Calculated properties

1. tetragonal TlMgBi in P4/nmm: DFT-PBEsol (remark: without LO-TO splitting) ω_max(Γ) 211 1/cm
2. Na3As-type sodium antimonide, -1% biaxial strain in the (0001) plane: DFT-PBEsol (remark: without LO-TO splitting) ω_max(Γ) 205 1/cm
3. tetragonal SrWS4 in I4_1/a: DFT-PBEsol (remark: without LO-TO splitting) ω_max(Γ) 474 1/cm
4. B2 RuGa in Pm-3m, +1% biaxial strain in the (110) plane: DFT (LDA) (remark: without LO-TO splitting) ω_max(Γ) 232 1/cm
5. AlB2-type titanium diboride in P6/mmm: DFT-PBEsol (remark: without LO-TO splitting) ω_max(Γ) 905 1/cm
6. B2 LuAu in Pm-3m: CHGNet 0.3.0 (machine-learned potential) (remark: without LO-TO splitting) ω_max(Γ) 46 1/cm
7. Cu3Au-type ZrIr3: revPBE (remark: without LO-TO splitting) ω_max(Γ) 202 1/cm
8. ZrSiC2 in R3m, at 10 GPa: DFT-PBEsol (remark: without LO-TO splitting) ω_max(Γ) 815 1/cm
9. SrAl4 in I4/mmm: DFT-PBEsol (remark: without LO-TO splitting) ω_max(Γ) 375 1/cm
10. orthorhombic InGaBP3 in Imm2: DFT-PBEsol (remark: without LO-TO splitting) ω_max(Γ) 626 1/cm
11. hexagonal CaPd5 in P6/mmm: DFT-PBEsol (remark: without LO-TO splitting) ω_max(Γ) 280 1/cm
12. zinc-blende ZnS in F-43m, +1.2% biaxial strain in the (001) plane: SevenNet-0 (machine-learned potential) (remark: without LO-TO splitting) ω_max(Γ) 230 1/cm; vs experimental value: unstrained ZnS (F-43m): highest zone-centre phonon = 277 cm⁻¹ (Raman scattering at room temperature)
13. tetragonal TiPd2 in I4/mmm: DFT-PBEsol (remark: without LO-TO splitting) ω_max(Γ) 214 1/cm
14. trigonal ordered Ta0.5Nb0.5N in P-3m1: DFT (r2SCAN) (remark: without LO-TO splitting) ω_max(Γ) 681 1/cm
15. zinc blende cadmium selenide: DFT-PBEsol (remark: without LO-TO splitting) ω_max(Γ) 168 1/cm; vs experimental value: zone-centre TO phonon = 169 cm⁻¹ (zincblende, 300 K)
16. CdPbSe2 in P-4m2: DFT-PBEsol (remark: without LO-TO splitting) ω_max(Γ) 161 1/cm